HSE06 hybrid DFT predicts that In₂GaP₃ (#156) has a V/N of 23.9 Å3/atom.

r2SCAN meta-GGA predicts that BeCdGeS3O (P1) has a longest Be–neighbour distance in the first coordination sphere of 1.574 Å.

DFT-LDA gives InSn₂ (#58) a calculated bandgap of 0.00 eV.

optB88-vdW gives LuSi (Cmcm) (on the lattice of HfSi) (remark: doubtful) an avg. Fermi velocity vF of 4.153 10⁵ m/s.

WC predicts that BaAu₂PbTe₄ (#23) (remark: doubtful: it relaxed to a cell whose proportions differ from the given one's by over 8%) has a heat of formation of -0.44 eV per atom.

DFT (PBEsol) predicts that CaMgLa₂ (#25) has a heat of formation of 0.01 eV per atom.

DFT (PBEsol) gives Lu₂BiSbO₆ (#146) (+0.5% biaxial strain parallel to (0001)) an elastic strain energy of 0.379 meV per atom and a mean biaxial stress (tension positive) of 0.769 GPa.

HSE06 hybrid DFT gives Ag₂ZnSiO₄ (#7) (-1.5% biaxial strain parallel to (001)) a calculated direct gap Eg,dir of 2.364 eV, an elastic strain energy of 2.052 meV per atom and a mean biaxial stress (tension positive) of -1.620 GPa.

MACE-MPA-0 (machine-learned potential) predicts that PbSn₄Se₅ (#166) has a V/N of 28.1 Å3/atom.

r2SCAN meta-GGA predicts that Ta₂MoW₃ (#65) has a volumetric mass density of 17.00 g cm⁻³, a mean nearest-neighbor separation of 2.747 Å, an a-axis lattice constant of 3.191 Å, a length of lattice vector b of 4.561 Å, a length of lattice vector c of 13.55 Å and an average Mo-site bond length (8 nearest neighbors) of 2.747 Å.

r2SCAN meta-GGA predicts that diamond cubic tin has a D(E) averaged from about 0.2 eV below to about 0.2 eV above EF of 0.032 states/eV per atom.

r2SCAN meta-GGA gives SrCuYSe3 (P21/m) (remark: doubtful) a hole effective mass (harmonic mean over directions) of 0.889 m₀.

r²SCAN+D3(BJ) predicts that Rh₂ZnGe (#123) has a V/N of 13.4 Å3/atom.

DFT (PBEsol) gives CsMgTlF₄ (#107) a heat of formation of -2.79 eV per atom.

EAM (force field) gives L12 CoPt₃ a V/N of 13.9 Å3/atom. Experimentally, it has a volume of 14.06 Å³/atom (diffraction).

HSE06+D3(BJ) predicts that HfZrPtS₆ (#156) (+0.75% biaxial strain parallel to (0001)) (remark: without LO-TO splitting) has a highest-frequency Γ mode without LO–TO splitting of 371 cm-1.

r²SCAN+rVV10 gives Pb2MnO3 (Immm) (remark: not the ground state) a calculated bandgap of 0.00 eV.

MACE-MPA-0 (machine-learned potential) gives SnPtO₄ (#109) an elastic modulus C44 of 77.58 GPa, a Poisson's ratio (Hill) of 0.324, a longitudinal sound velocity vl (polycrystalline) of 5.551 km s⁻¹, a speed of sound (shear waves, polycrystal) of 2.835 km s⁻¹ and a Debye temperature from elastic constants of 412.9 K.

HISS gives ZnHg₄SSeTe₃ (#8) (at the lattice parameters of CdHg₄SSeTe₃) a calculated bandgap of 0.25 eV.

HSE06 hybrid DFT gives SrMgGa4 (P-6m2) a D(E) averaged from about 0.2 eV below to about 0.2 eV above EF of 0.222 states/eV per atom, a polycrystalline shear modulus in the Voigt-Reuss-Hill approximation of 27.82 GPa, a modulus of elasticity (Hill average) of 69.55 GPa, an elastic modulus C11 of 106.7 GPa, an elastic modulus C12 of 39.86 GPa and an elastic modulus C13 of 29.97 GPa.

BEEF-vdW predicts that Zr4S2Se5Te (P3m1) has a V/N of 27.7 Å3/atom.

HSE06 hybrid DFT predicts that CoAlGe (#129) (+2% biaxial strain parallel to (110)) has a magnetic moment per atom of 0.27 μ_B/atom.

r2SCAN meta-GGA predicts that GaAlNAs (P3m1) has a D(E) averaged from about 0.2 eV below to about 0.2 eV above EF of 0.064 states/eV per atom.

DFT (PBEsol) gives PdPt₃Ag₂S₆ (#12) a speed of sound (shear waves, polycrystal) of 1.670 km s⁻¹ and a Debye temperature from elastic constants of 213.8 K.